{"compound": "BeZn2SSe2", "space_group": "Imm2", "method": "r2SCAN meta-GGA", "hole effective mass (harmonic mean over directions) [m_e]": 0.375}
{"compound": "PdAg2Se", "space_group": "Cmcm", "system": "-2.25% biaxial strain in the (001) plane", "method": "SCAN", "calculated band gap Eg [eV]": 0.0}
{"compound": "ZrP2O6H2", "space_group": "P-3m1", "method": "HSE06+D3", "calculated band gap Eg [eV]": 6.2}
{"compound": "Rh4CuZnGa2", "space_group": "I4mm", "method": "r2SCAN meta-GGA", "theoretical density [g/cm^3]": 10.64, "mean nearest-neighbour (NN) spacing [angstrom]": 2.570, "a [angstrom]": 5.965, "unit-cell edge length c [angstrom]": 11.93}
{"compound": "Ti3W2Rh", "space_group": "P4/mmm", "method": "PET-MAD-S 1.6 (machine-learned potential)", "V/N [A^3/atom]": 16}
{"compound": "Cs2YScTe4", "space_group": "P-3m1", "method": "SevenNet-l3i5 (machine-learned potential)", "ΔHf [eV/atom]": -1.3}
{"compound": "V4Ru4Zn3Cu", "space_group": "I4mm", "method": "r2SCAN meta-GGA", "V/N [A^3/atom]": 13}
{"compound": "Ni7Cu2", "space_group": "P-31m", "method": "DFT (PBEsol)", "K0 [GPa]": 216}
{"compound": "Sc4Pt3In", "space_group": "R-3m", "method": "PET-OMat-S (machine-learned potential)", "frequency of the lowest Γ-point optical mode (negative values denote imaginary frequencies) [cm^-1]": -27.06}
{"compound": "AlNbO4", "space_group": "P2_12_12", "system": "+1% biaxial strain parallel to (100)", "method": "DFT-LDA", "calculated band gap Eg [eV]": 2.2}
{"compound": "BaMoO4", "space_group": "I4_1/a", "system": "at 16 GPa", "method": "HSE06 hybrid DFT", "V/N [A^3/atom]": 14}
{"compound": "Ca6Cd2N", "space_group": "Fm-3m", "system": "+1% biaxial strain in the (111) plane", "method": "BEEF-vdW", "V/N [A^3/atom]": 30}
{"compound": "TaNbVO6", "space_group": "Cm", "system": "spins up-up-down", "method": "SOGGA", "net magnetization [Bohr magnetons per atom]": 0.1}
{"compound": "K2TeBr4I2", "space_group": "C2/m", "system": "under biaxial strain of -3% in the (010) plane, other dimensions fixed", "method": "r2SCAN meta-GGA", "electron effective mass m* [m_e]": 0.51}
{"compound": "CoO", "space_group": "P6_3mc", "method": "DFT-LDA", "remark": "not the ground state", "max. atomic spin moment ms [μB]": 0.779, "observed": "CoO (Fm-3m): ordered moment 3.864 μB (for Co, 100 K, neutron powder diffraction)"}
{"compound": "CH4N2O", "space_group": "P21212", "system": "at 1 GPa", "method": "HSE06+D3(BJ)", "calculated band gap Eg [eV]": 7.1}
{"compound": "CsCl-type PbTe", "system": "at 3 GPa", "method": "r2SCAN meta-GGA", "density of states within about 0.2 eV of the Fermi energy [states/eV per atom]": 0.566, "average electron speed at the Fermi level [10⁵ m/s]": 6.328}
{"compound": "AgAlSe2O8", "space_group": "C2/m", "system": "at 2 GPa", "method": "TPSS", "remark": "doubtful", "hole effective mass (harmonic mean over directions) [m_e]": 5.165}
{"compound": "HfVMoGa4", "space_group": "I-4m2", "method": "r2SCAN meta-GGA", "theoretical density [g/cm^3]": 9.243, "mean nearest-neighbour (NN) spacing [angstrom]": 2.586, "a [angstrom]": 6.445, "unit-cell edge length c [angstrom]": 5.226, "average distance from the Hf site to its 4 nearest neighbors [angstrom]": 2.771}
{"compound": "ThSnS3", "space_group": "P2_1/m", "method": "DFT (PBEsol)", "calculated Eg^dir [eV]": 0.862}
{"compound": "ZnCN2", "space_group": "R-3m", "method": "PET-OMAD-S (machine-learned potential)", "C44 [GPa]": 7.49, "ν_VRH": 0.389}
{"compound": "Cs2RuF6", "space_group": "P-3m1", "method": "CHGNet 0.3.0 (machine-learned potential)", "V/N [A^3/atom]": 20}
{"compound": "UNi2In", "space_group": "Fm-3m", "system": "+1.2% biaxial strain parallel to (001)", "method": "HSE06 hybrid DFT", "remark": "doubtful: the cells may be in different spin or electronic states, so their differences needn't come from the stated change", "density of states within about 0.2 eV of the Fermi energy [states/eV per atom]": 0.988, "average electron speed at the Fermi level [10⁵ m/s]": 2.823, "strain energy [meV/atom]": -16.31, "mean in-plane stress (negative in compression) [GPa]": -0.390}
{"compound": "SrPbCu2As2", "space_group": "P-3m1", "method": "rMS-RPBEl", "density of states within about 0.2 eV of the Fermi energy [states/eV per atom]": 0.220}